When Ta3NbW2C3 (space group P3m1) is calculated with r2SCAN, the ρ(300 K) is 22.1 μΩ-cm.
When Nb6Mo4CoRu (space group I4/mmm) is calculated with r2SCAN, the heat of formation is -0.15 eV/atom.
When AgInSnO4 (space group I-4) is calculated with HSE06, the mean atomic volume is 18.7 A^3/atom.
When CsNa2Sb (space group Fm-3m) is calculated with SOGGA, the frequency of the lowest Γ-point optical mode (negative values denote imaginary frequencies) is 64.23 cm^-1 and the Δn (n_e − n_o) is 0.000.
We ran BEEF-vdW on Nb3Se2 (space group R-3m) and found that its density of states N(E) averaged over approximately E_F ± 0.2 eV is 0.860 states/eV per atom.
We ran PBEsol+D3 on LiCa2PO (space group P4/mmm) and found that its single-crystal elastic constant C33 is 137.2 GPa, its single-crystal elastic constant C44 is 55.16 GPa, its Poisson's ratio (Hill) is 0.182, its v_L (polycrystal) is 7.640 km/s, its polycrystalline shear wave velocity is 4.765 km/s and its Debye temperature (elastic) is 612.7 K.
We ran PBEsol+U on Zn2SnTe2Se2 (space group P2) and found that its mean atomic volume is 27.7 A^3/atom.
When Hf4SbAs3Bi4 (space group I4mm) is calculated with PET-OMat-S (machine-learned potential) (remark: doubtful: the cell and its end members may not have kept one structure), the mixing energy relative to HfAsBi and HfSbBi in the P4/nmm structure is 19.28 meV/atom.
We ran HSE06 on CrB-type scandium monosilicide ([010] axis strained uniaxially by -3%) and found that its calculated bandgap is 0.00 eV. Experimentally, unstrained ScSi (Cmcm) has a band gap of 0 eV (metallic, no gap).
We ran rSCAN on BeAg2I2Br2 (space group Fmm2) and found that its calculated bandgap is 2.82 eV.
When SrGa2SiN4 (space group I-42m) is calculated with HSE06, the calculated bandgap is 2.46 eV.
When barium silicofluoride (space group Fm-3m) (under biaxial strain of +1.5% in the (001) plane) is calculated with PBEsol, the ε(0) is 5.2.
When TaNbCN (space group P-6m2) is calculated with MS1, the density of states N(E) averaged over approximately E_F ± 0.2 eV is 0.485 states/eV per atom.
When LuAgO (space group P4/nmm) is calculated with r2SCAN, the lattice parameter a is 3.773 Å, the unit cell dimension c is 7.324 Å, the ρ is 9.517 g/cm3, the mean nearest-neighbour distance is 2.387 Å and the mean Lu–neighbor distance (4 nearest neighbors) is 2.172 Å.
We ran PBEsol on LaC3O6H3 (space group R3m) and found that its mean atomic volume is 10.5 A^3/atom.
We ran BLYP on Sc4Co (space group I4/m) and found that its density of states N(E) averaged over approximately E_F ± 0.2 eV is 1.270 states/eV per atom.
We ran HSE12 on In3Al4P4Bi3 (space group R3m) and found that its mean atomic volume is 27.5 A^3/atom.
We ran PET-OMAD-S (machine-learned potential) on Al2PAs (space group Pmn2_1) and found that its modulus of rigidity (Hill average) is 38.83 GPa, its modulus of elasticity (Hill average) is 99.41 GPa, its Poisson's ratio (Hill) is 0.280, its hardness (Vickers, empirical estimate) is 5.864 GPa, its v_L (polycrystal) is 6.435 km/s and its polycrystalline shear wave velocity is 3.557 km/s.
We ran SevenNet-0+D3(BJ) (machine-learned potential) on HfZrS4 (space group P2/m) (-3% uniaxial strain along [010], other dimensions held) (remark: without LO-TO splitting) and found that its maximum zone-center phonon frequency (no LO-TO splitting) is 348 cm^-1.
We ran MS2 on RhPdZnAl (space group P4mm) (remark: doubtful: it includes the strain energy of another functional's geometry) and found that its heat of formation is -0.79 eV/atom.
When Cs2Rb2BeP2 (space group R-3m) is calculated with PBEsol, the mean atomic volume is 37.0 A^3/atom.
When K2NiBr5 (space group I4mm) is calculated with MS1, the magnetization M is 0.12 μB/atom.
We ran PBEsol on AgCuIn4 (space group P4/mmm) and found that its density of states N(E) averaged over approximately E_F ± 0.4 eV is 0.352 states/eV per atom.
We ran LDA (VWN) on Ru2Al3 (space group I4/mmm) (+1.12% [100]/[001] shear strain) and found that its density of states N(E) averaged over approximately E_F ± 0.2 eV is 0.284 states/eV per atom.
When Rh4Co (space group C2/m) is calculated with PBEsol, the magnetization M is 0.37 μB/atom.
We ran r2SCAN+rVV10 on CaRhCoP2 (space group I-4m2) (+3% shear strain between [110] and [001]) and found that its density of states N(E) averaged over approximately E_F ± 0.2 eV is 0.448 states/eV per atom, its near-E_F spin polarization is 25.43 %, its largest single-site spin moment (m_max) is 1.081 μ_B, its strain energy per atom is 3.767 meV/atom and its shear stress is 2.726 GPa.
We ran HISS on YCuMnGe2 (space group I-4m2) ([110] axis strained uniaxially by +1.5%) and found that its calculated bandgap is 0.00 eV.
We ran rVV10 on Ba2AsPS6 (space group R3) and found that its frequency of the lowest Γ-point optical mode (negative values denote imaginary frequencies) is -54.79 cm^-1.
We ran rVV10 on YZnAsS (space group R-3m) (remark: without LO-TO splitting) and found that its maximum zone-center phonon frequency (no LO-TO splitting) is 300 cm^-1.
When orthorhombic osmium diboride (space group Pmmn) (under 6 GPa) is calculated with LDA, the mean atomic volume is 8.8 A^3/atom. As measured, OsB2 (Pmmn) at ambient pressure has a volume of 9.18 Å³/atom (diffraction).
When Sr2AsCl (space group R-3m) (under biaxial strain of +2% in the (0001) plane) is calculated with r2SCAN, the lattice strain perpendicular to the (0001) planes is -1.875 %.
When TiAg2 (space group I4/mmm) is calculated with PET-OMat-S (machine-learned potential), the energy per atom referenced to the P4/nmm structure is 88.95 meV/atom.